Calculated properties

Si–V<sub>O</sub> pair (threefold O site) in polar-phase HfO<sub>2</sub> for Δμ(O) = −4.5 eV; VASP (PBEsol, Makov-Payne) (remark: Fermi level 2 eV below the conduction edge); formation energy 1.93 eV
BeCsBN<sub>2</sub> (1 0 0) [No. 1]; r²SCAN+rVV10; surface energy 0.44 J/m2
NbTb<sub>3</sub>O<sub>7</sub> [No. 63]; DFT (r2SCAN) (remark: 4f moments left out); net moment 0.00 μB/atom
VNa<sub>3</sub>O<sub>4</sub> [No. 62]; hybrid DFT (HSE06); calculated least direct gap 5.65 eV
CuBa<sub>2</sub>O<sub>2</sub>I (10-14) [No. 166]; r²SCAN+rVV10; ionization energy 3.86 eV
KBaCa2Sb2F [P4/nmm]; DFT (r2SCAN); energy of formation -1.74 eV/atom
MgRbCl<sub>3</sub> [No. 221]; r²SCAN+rVV10; density 2.92 g/cm³; energy above competing phases -9 meV/atom; cohesive energy 3.62 eV/atom; vs measured: MgRbCl3 (6H, P63/mmc): density = 2.77 g/cm³ (single crystal)
famatinite Cu<sub>3</sub>SbS<sub>4</sub> [No. 121]; DFT (r2SCAN); density 4.72 g/cm³; energy above competing phases 15 meV/atom; cohesive energy 3.57 eV/atom; states at Fermi level 0.13 per eV per atom; vs measured: density = 4.687 g/cm³ (famatinite, 298 K, mineral, pycnometric)
ZrRuSb [F-43m]; r²SCAN+rVV10; density 8.36 g/cm³; cohesive energy 5.81 eV/atom; states at Fermi level 1.31 per eV per atom
ZnCo<sub>4</sub>MnGe<sub>2</sub> [No. 123]; DFT (r2SCAN) (remark: the magnetic order is undecided); net moment 0.79 μB/atom
RhPrGe (0 0 1) [No. 129]; DFT (r2SCAN); work function 2.40 eV
K2ZnO2 (potassium zinc oxide) [No. 72]; a fit to the RPA's screening (on r²SCAN's bands); inverse range of the screening 1.35 Å⁻¹
BaTaSe3 [P63/mmc]; DFT (PBE); volume 26.8 Å³/atom
defect chalcopyrite CdAl2S4 [I-4]; a hybrid's calculation of manganese's light (HSE06 ΔSCF on r²SCAN+U's structure, scaled to measurement); energy of Mn²⁺'s emission 2.12 eV
MnOBr [No. 59]; r²SCAN+rVV10; exfoliation energy 17.4 meV/Å²
PtLa<sub>2</sub> [No. 62]; DFT (r2SCAN); energy of formation -0.85 eV/atom